Simulation summary

Formula & Space group & Case & Method & Remark & V/N [Å^3/atom] & experimental value \\
\hline
trigonal RhFeBaO$_6$ & P312 & at a pressure of 1.5 GPa & r²SCAN-L & doubtful & 13.9 & - \\
tetragonal AlCuAg$_2$ & P4/mmm & - & WC & - & 14.9 & - \\
monoclinic HgAg$_2$SiS$_3$Te & Cm & -2% biaxial strain parallel to (010) & PET-OMAD-S (machine-learned potential) & - & 23.0 & - \\
orthorhombic HfAg$_2$BaSe$_4$ & I222 & - & DFT-PBEsol & - & 26.9 & - \\
monoclinic Au$_2$CaGeS$_2$Se$_2$ & C2 & -1.2% biaxial strain parallel to (100) & HSE06+D3 & - & 24.9 & - \\
tetragonal InMnTi$_2$ & P4/mmm & at a pressure of 4 GPa & DFT (LDA) & - & 14.7 & - \\
SnF2 & P4/nmm & - & PET-OMAD-S (machine-learned potential) & - & 14.6 & SnF2 (P212121): volume = 18.11 Å³/atom (diffraction) \\
monoclinic C$_6$H$_{12}$ & P2$_1$/c & - & PET-OMat-S+D3(BJ) (machine-learned potential) & - & 7.6 & volume = 8.02 Å³/atom (110 K, diffraction) \\
Sb2Se2Te & R-3m & - & HSE06+D3 & - & 28.7 & Sb2Se2Te (R3m): volume = 28.79 Å³/atom (diffraction) \\
cubic Ga$_7$Ti & Fm-3m & -1% biaxial strain parallel to (001) & HSEsol & - & 16.1 & - \\
monoclinic AlCd$_2$AgSe$_4$ & Cm & uniaxial [100] strain of +1.5% & DFT-HSE06 & - & 27.1 & - \\
hexagonal AlTi$_2$N & P6$_3$/mmc & - & DFT-PBEsol & - & 12.9 & - \\
rhombohedral AgI$_3$ & R-3m & at a pressure of 1.5 GPa & DFT-PBEsol & - & 35.3 & - \\
MoPd2 & Immm & - & r²SCAN+D3(BJ) & - & 14.6 & - \\
TaNbPtCo3 & R3m & - & DFT-r2SCAN & doubtful: the cells may be in different spin or electronic states, so their differences needn't come from the stated change & 13.4 & - \\
tetragonal CdPb$_3$Se$_4$ & I4/mmm & at a pressure of 4 GPa & DFT-HSE06 & - & 26.1 & - \\
rhombohedral In$_8$PAs$_4$Sb$_3$ & R3m & - & DFT-PBEsol & - & 30.2 & - \\
InGa2Y3N6 & Amm2 & - & PET-OMat-S (machine-learned potential) & - & 15.2 & - \\
trigonal MoTaSi$_2$C$_4$ & P3m1 & at a pressure of 6 GPa & DFT-r2SCAN & - & 11.5 & - \\
orthorhombic Pt$_8$La$_2$P & Amm2 & uniaxial [100] strain of +2.4% & PET-OMAD-S (machine-learned potential) & - & 18.5 & - \\
monoclinic Nb$_3$Ta$_8$ & C2/m & -2% biaxial strain parallel to (001) & DFT-r2SCAN & - & 17.8 & - \\
monoclinic BiMn$_2$Na$_3$O$_6$ & C2 & - & DFT-HSE06 & - & 12.3 & - \\
SnGe3Te4 & Pmmm & at 1 GPa & DFT (LDA) & - & 26.5 & - \\
PbCd2STe2 & Imm2 & +1% biaxial strain in the (001) plane & PET-OMAD-S (machine-learned potential) & - & 34.3 & - \\